Computed values

With GW (G0W0 from PBE), we obtain for Ge<sub>5</sub>Si (space group P3m1) (remark: doubtful: the step to a band edge, which was taken from another method's bands, may not hold here) a calculated bandgap energy of 0.63 eV.

With PBEsol, we obtain for zinc-blende CdS (space group F-43m) (+2.4% uniaxial strain along [111]) a calculated bandgap energy of 0.94 eV. In the lab, unstrained CdS (sphalerite, F-43m) shows a band gap of 2.42 eV (298 K).

Calculations on tetragonal InTlSe<sub>2</sub> (space group I4/mcm) with LDA yield a calculated bandgap energy of 0.20 eV. As measured, it has a band gap of 1.18 eV (300 K, optical absorption edge).

Calculations on CaCN<sub>2</sub> (space group R-3m) (in the CdCN<sub>2</sub> lattice) with optB88-vdW yield a calculated bandgap energy of 3.62 eV.

Calculations on cubic Na<sub>2</sub>S (+1% equibiaxial strain in (001)) with HSE06@PBE yield a calculated bandgap energy of 3.43 eV.

Calculations on wurtzite SiC (uniaxially strained by +1.2% along [0001]) with PBE0@PBE yield a calculated bandgap energy of 3.74 eV. In experiments on unstrained SiC (2H, P63mc), the band gap is 3.2 eV.

Calculations on Cd3Pb (space group Pm-3m) with LDA yield a calculated bandgap energy of 0.00 eV.

With HSE06, we obtain for CuLiO<sub>2</sub> (space group C2/m) a calculated bandgap energy of 2.25 eV.

With GW (G0W0 from PBE), we obtain for Al2AsSb (space group P-4m2) (+2% biaxial strain in the (001) plane) a calculated bandgap energy of 1.25 eV.

With rev-vdW-DF2, we obtain for Pb2SnS2Se (space group P-3m1) (remark: doubtful: the gap is so narrow that the bands may be crossed or inverted) a calculated bandgap energy of 0.13 eV.

Calculations on ZnTe (under 0.5 GPa) with PBE0@PBE yield a calculated bandgap energy of 2.97 eV. Experiment gives ZnTe (cubic, F-43m) at ambient pressure a band gap of 2.28 eV (300 K, direct).

With PBE0, we obtain for BPS4 (space group I-4) a calculated bandgap energy of 4.04 eV. Experimentally, BPS4 (alloy, Ibam) has a band gap of 3.3 eV (UV-vis-NIR spectroscopy).

Calculations on fluorite-type PbF<sub>2</sub> with PBEsol yield a calculated bandgap energy of 4.30 eV. When it is measured, the band gap is 5.84 eV (298 K, reflectance).

Calculations on c-BN with B3PW91 yield a calculated bandgap energy of 6.33 eV. Experiment gives it a band gap of 6.4 eV (zincblende, 300 K, indirect).

With PBE, we obtain for InSb a calculated bandgap energy of 0.00 eV. Measurements on it find a band gap of 0.17 eV (zincblende, 300 K).

Calculations on B<sub>3</sub>AlN<sub>4</sub> (space group P3m1) with GW (G0W0 from PBE) yield a calculated bandgap energy of 5.05 eV.